Within PET-MAD-S 1.6 (machine-learned potential), AuCuSn2 (space group P-3m1) is found to have an atomic volume of 20.7 Å³ per atom. Within DFT-PBEsol, iridium (space group Cmcm) is found to have an atomic volume of 14.1 Å³ per atom. Experimentally, Ir (Fm-3m) has a volume of 14.15 Å³/atom (diffraction).